formula  symmetry  system  lab value  method  remark  result
Mg6CdZnO8  P2/m  +1.5% (010) biaxial strain  -  vdW-DF-C09  -  theoretical E_gap 2.5 eV
Ge3Sb5  P4mm  -  -  PBEsol  doubtful  density of states within about 0.2 eV of the Fermi energy 0.310 states/eV per atom
tetragonal GeO2  -  +0.8% (001) biaxial strain  -  r2SCAN  -  strain energy per atom 1.445 meV atom⁻¹; average of the two in-plane principal stresses (tension taken as positive) 3.066 GPa
Au3AsS3  R3c  -  -  LDA  without LO-TO splitting  highest phonon wavenumber at q = 0 (without LO–TO splitting) 362 1/cm
Sb2AlAs3  P3m1  -  -  HSE06+D3(BJ)  -  theoretical lowest direct band-gap energy E_dir 0.293 eV
NaNbSeS  P-6m2  uniaxial [0001] strain of -2.25%, laterally clamped  -  LDA  -  me* 0.52 m_e
TaNb2P3  I4/mmm  external pressure of 12 GPa  -  PBEsol  -  density of states within about 0.2 eV of the Fermi energy 0.684 states/eV per atom
trigonal Cs3Sb2Br9  P-3m1  +2% strain applied along the [1-100] axis  unstrained Cs3Sb2Br9 (P-3m1): optical gap 2.66 eV (powder, exciton absorption peak)  HSE06  -  theoretical lowest direct band-gap energy E_dir 2.595 eV